Simulation summary

Formula	Space group	System	experiment	Method	Remark	Average volume per atom [Å³/atom]
Au2InZr3	P4/mmm	-	-	PBEsol	-	19.7
AlB2N3	P-4m2	+1.5% biaxial strain in the (001) plane	-	OFR2	-	7.5
AlF6K2Na	Fm-3m	-	volume 13.36 Å³/atom (diffraction)	HSE06	-	13.6
CaCu4Pt	P-6m2	-	-	PBEsol	-	15.1
aluminum monoxycarbide (Al2CO)	R-3m	at 3 GPa	-	MS0	-	9.8
CsHgNaS2	I-4m2	-	-	mBEEF	-	29.0
AlInNSb	R3m	-	-	r2SCAN	-	19.9
AlGeHf2Si	Imm2	-	-	PET-OMat-S (machine-learned potential)	-	17.4
BiCsSr	P4/nmm	-	-	PBE0+SOC	-	50.6
As5GaY4	Imm2	-	-	PET-OMat-S (machine-learned potential)	-	31.8
Al2BaO6Zr	P-3m1	-	-	PBEsol	-	12.7
CoCu2In2	P3m1	at 4 GPa	-	HSE12s	doubtful: the cell isn't fully relaxed	17.1
In2Al3GaP4Sb2	Cm	-	-	PBEsol	-	24.6
Nb5Pt	Cmmm	-	-	r2SCAN	-	17.4
I5In4Rb	I4/m	ε_biax = +0.75% in the (001) plane	-	PBEsol	-	41.8
zinc blende Si0.5Ge0.5	-	-	-	PBEsol	-	21.2
F5Li2Sc	Immm	at 6 GPa	-	r2SCAN+SOC	-	11.8
Be3S2Se2Zn	R3m	-	-	SevenNet-l3i5 (machine-learned potential)	-	17.4
Cu2Se2Sr	P-3m1	-	-	SevenNet-0 (machine-learned potential)	-	21.5
CdGeMgRh2	Cm	-	-	PET-OMat-S (machine-learned potential)	-	17.8
GeV5	Cmmm	-	-	PBEsol	-	13.0
KLi2RbSe2	P4mm	-	-	r2SCAN+D3(BJ)	-	24.8
HfMgP2	R-3m	-	-	PET-OMat-S (machine-learned potential)	-	18.9
Si2GeSn	R3m	at 4 GPa	-	r2SCAN	-	22.9
RhCu2Ga	P4/mmm	-	-	HSE06	-	12.9
CdPb3STe3	R3m	-	-	PBEsol	-	29.6
gold difluoride (AuF2)	Cmce	uniaxial strain ε = +1% along [001]	-	vdW-DF2	-	16.0
MoNbTa2	F-43m	-	-	rSCAN	-	17.3
Pt3Si2Zr	P6/mmm	-	-	HSE06	-	16.0
HfNiSi2	P4/nmm	-	-	r2SCAN-L	-	14.8
AgCs2Cu3K2	Pmm2	-	-	PET-OMAD-S (machine-learned potential)	-	35.1
ordered Ba0.8Sr0.2O	I4/m	-	-	PET-MAD-S 1.6 (machine-learned potential)	-	20.4